First-principles data

Compound; Space group; Theory; Remark; Volume per atom [Å³/atom]; measured
MgNiSi; Pnma; r2SCAN+rVV10; -; 14.0; -
MnAgSe₂; P3̄m1; PBEsol; -; 19.1; -
InAu2Sb; R-3m; r²SCAN; -; 22.9; -
Ir₇Fe₅; Cmmm; PET-OMat-S (machine-learned potential); not the ground state; 12.9; -
4H-SiC; -; PBEsol; -; 10.3; SiC (R3m): volume 10.36 Å³/atom (diffraction)
Cr₇MnW₄Ge₂Si₂; Fmm2; r²SCAN; -; 13.2; -
Al₂Ru; I4/mmm; MACE-MPA-0 (machine-learned potential); -; 13.8; -
ordered KAlSe₀.₅S₁.₅; P1; HSE06; -; 28.5; -
Al₂Ga₃N₃SbAs; Cm; PBEsol; -; 15.5; -
Mn3Ni2; P4/mmm; PBEsol; doubtful; 11.6; -
WNb; P4/nmm; PET-OMAD-S (machine-learned potential); -; 16.6; -
Ca3ZnPS2Cl; Immm; SevenNet-0 (machine-learned potential); -; 23.1; -
ordered Sn₀.₅Si₂.₅C; Pmm2; PBEsol; -; 14.5; -
W4RuIr3; Fmm2; PBEsol; -; 14.7; -
Rh2InP; Pmmn; r²SCAN; -; 16.3; -
Mg2Ir2Li3Zn; C222; r²SCAN; -; 14.2; -